A nanosheet of PtSnS<sub>2</sub>Se<sub>2</sub> (Pm) (1L nanosheet) was studied in HSE06@PBE, where its theoretical smallest direct gap equals 2.033 eV.
ordered MoS<sub>1.5</sub>Se<sub>0.5</sub> (C2/m) was studied in HSE06@PBE, where its theoretical smallest direct gap equals 1.877 eV.
The (100) surface of ZrO2 (Pca21) (10.6 Å film) was studied in DFT (LDA) (remark: doubtful), where its theoretical smallest direct gap equals 3.441 eV. In the lab, bulk ZrO2 (monoclinic, P21/c) shows a smallest direct gap of 5.3 eV (electron energy loss spectroscopy).
Within PBE+D3(BJ), a nanosheet of GeP (C2/m) (2 monolayers) (remark: doubtful: the k-mesh, or the interpolation on it, may be too coarse) is found to have a theoretical smallest direct gap of 0.820 eV. Experiment gives bulk GeP (C2/m) a band gap of 0.9 eV.
Within PBE0@PBE, the (010) Ta<sub>2</sub>O<sub>5</sub> surface (Cmmm) (13.0 Å slab) is found to have a theoretical smallest direct gap of 4.451 eV. As measured, bulk Ta2O5 (Amm2) has a band gap of 4.0 eV (powder, diffuse reflectance).
Within HSE06@PBE, the (110) B3 ZnO surface (11.3 Å slab) is found to have a theoretical smallest direct gap of 2.716 eV. As measured, bulk ZnO (zinc blende, F-43m) has a band gap of 3.27 eV.
Within r2SCAN+D3(BJ), AgGaTe2 (I-42d) is found to have a theoretical smallest direct gap of 0.752 eV. In experiments on AgGaTe2 (I-42d), the band gap is 1.32 eV (chalcopyrite, 298 K, direct).
Within DFT-HSE06, the (11-20) surface of GaAl2As2Sb (P3m1) (6.2 Å film) is found to have a theoretical smallest direct gap of 0.797 eV.
The (0001) surface of alpha-Ga2O3 (R-3c) (13.4 Å film) was studied in HSE06@PBE, where its theoretical smallest direct gap equals 4.556 eV. Experiment gives bulk Ga2O3 (α (corundum), R-3c) a smallest direct gap of 5.3 eV.
the (10-10) 4H-ZnS surface (6.7 Å slab) was studied in HSE06@PBE, where its theoretical smallest direct gap equals 3.281 eV. In experiments on bulk ZnS (4H, P63mc), the band gap is 3.85 eV.
A nanosheet of ordered GaSe<sub>0.5</sub>S<sub>0.5</sub> (P6<sub>3</sub>mc) (2 monolayers) was studied in PBE+D3(BJ), where its theoretical smallest direct gap equals 1.746 eV.
Within DFT-PBEsol, the (010) surface of In5P2AsSb2 (Cm) (8.7 Å film) is found to have a theoretical smallest direct gap of 0.962 eV.
Within DFT (LDA), the (110) half-Heusler NiScSb surface (10.7 Å slab) (remark: doubtful: the gap is so narrow that the bands may be crossed or inverted) is found to have a theoretical smallest direct gap of 0.065 eV.
Al<sub>2</sub>AsBi (R3m) was studied in DFT-HSE06, where its theoretical smallest direct gap equals 0.338 eV.
A nanosheet of 4H-SnS<sub>2</sub> (4 monolayers) was studied in r2SCAN+D3(BJ), where its theoretical smallest direct gap equals 1.846 eV. Experimentally, bulk SnS2 (P-3m1) has a smallest direct gap of 2.88 eV (optical measurement).
Hg2ZnS2Se (P3m1) was studied in HSEsol, where its theoretical smallest direct gap equals 0.318 eV.